Simulation summary

LaB3O6 (lanthanum metaborate) (C2, #5)
functional: MACE-MPA-0 (machine-learned potential)
remark: without LO-TO splitting
highest zone-center phonon frequency: 1380 cm⁻¹

rhombohedral lanthanum orthochromite
functional: PBE+U
largest spin moment on one atom: 2.578 μB
experimental value: LaCrO3 (Pnma): ordered moment 2.49 μB (powder, for Cr, neutron diffraction)